Computed values

Fe5Ge (P-3m1, No. 164), Vac_Ge⁰ defect, cell size N_atoms = 36 | PBEsol | density of states within about 0.4 eV of the Fermi level: 0.878 states/eV per atom | spin polarisation near the Fermi level: -8.67 % | net spin moment of the cell: 62.17 μB | largest spin moment on one atom: 2.403 μB
Pt5S4Se3Te3 (P3m1), neutral Te interstitial, 45-atom cell | HSE06+D3(BJ) | density of states within about 0.4 eV of the Fermi level: 0.183 states/eV per atom
LiF2H (R-3m, No. 166) | r2SCAN | theoretical widest gap near the Fermi level: 9.238 eV | theoretical gap between filled and empty levels: 9.238 eV
Sr3AuIn3Ge2 (P-62m, No. 189) | PET-OMAD-S (machine-learned potential) | bulk modulus: 48 GPa
Ga3Al2N2As3 (Cm) | PBEsol+D3(BJ) | theoretical gap between filled and empty levels: 0.000 eV
HfSe3 (P21/m) | rVV10 | density of states within about 0.4 eV of the Fermi level: 0.142 states/eV per atom
NiSeO3 (nickel(II) selenite) (Pnma, No. 62), (100) surface plane, 8.8-Å-thick slab | PBEsol (remark: not the ground state) | surface energy: 0.56 J/m²
eulytite-type bismuth orthogermanate | MS-PBEl | theoretical widest gap near the Fermi level: 3.864 eV | theoretical gap between filled and empty levels: 3.864 eV [experimental value: band gap 4.1 eV (eulytite, 298 K, approximate)]
SrCO3 (strontium carbonate) (P21/m, No. 11), (010) surface plane, 7.6-Å-thick slab | LDA | electron affinity: 2.36 eV
YTiGe(100) surface (I4/mmm, No. 139), 4.0-Å-thick slab | PBEsol+DMFT | largest lasting moment of a d shell in the paramagnet: 0.653 μB | largest instantaneous moment of a d shell: 1.755 μB | mass enhancement of the quasiparticles: 1.409
SrLaAuSTe2(010) surface (Cmcm, No. 63), 21.6-Å-thick slab | LDA | theoretical smallest direct gap: 0.579 eV
MgBi2O6 (P42/mnm), Sb substituting for Bi, 12.5% Sb | HSE06 | theoretical widest gap near the Fermi level: 1.349 eV | theoretical gap between filled and empty levels: 1.349 eV [experimental value: MgBi2O6 (P42/mnm): band gap 1.8 eV (approximate, n-type conducting)]
La8AuZn2(100) surface (C2/m, No. 12), 9.0-Å-thick slab | r2SCAN+D3(BJ) | surface energy: 1.10 J/m²
HfTi2C2N (I4mm, No. 107) | SevenNet-l3i5 (machine-learned potential) | formation energy: -1.17 eV per atom
Ta7In (Cmmm), Hg substituting for In, 25% Hg | LDA | density of states within about 0.4 eV of the Fermi level: 0.839 states/eV per atom
c-boron monoarsenide | GW (G₀W₀@HSE06) | onset of strong absorption (10 per μm): 4.107 eV | reflectance at 589 nm: 25.75 % | refractive index at 589 nm: 3.061 | extinction coefficient at 589 nm: 0.000 | refractive index at 193 nm: 5.122 | extinction coefficient at 193 nm: 2.472 [experimental value: refractive index 3.04 (at 908 nm, Fabry-Perot interference)]
Mg2LaPt2 (I4/mmm), (100) surface, 10.2 Å film | PBEsol (remark: doubtful) | density of states within about 0.2 eV of the Fermi level: 0.380 states/eV per atom
Cu3ZnAl2(001) surface (Imma, No. 74), 6.3-Å-thick slab | HSE06 (remark: doubtful: it includes the strain energy of another functional's geometry) | surface energy: 1.01 J/m²
Ta3MnRu2(110) surface (P4/mmm, No. 123), 4.3-Å-thick slab | r2SCAN+rVV10 | density of states within about 0.2 eV of the Fermi level: 0.687 states/eV per atom
Zr2TiO4 (Fmmm, No. 69) | r2SCAN+rVV10 (remark: doubtful) | extinction coefficient at 589 nm: 3.643
MnPd3Al4(110) surface (P4/mmm, No. 123), 4.2-Å-thick slab | PBEsol+DMFT | largest lasting moment of a d shell in the paramagnet: 3.344 μB | largest instantaneous moment of a d shell: 3.517 μB
LuHOSe(010) surface (P21/m, No. 11), 7.8-Å-thick slab | AM05 | theoretical band gap: 2.63 eV
Pt2Ni3 (I4/mmm, No. 139) | CHGNet 0.3.0 (machine-learned potential) | volume: 12.9 Å³ per atom
BaCo2N2 (I4/mcm, No. 140) | HSE06 (remark: doubtful: it includes the strain energy of another functional's geometry) | formation energy: -0.02 eV per atom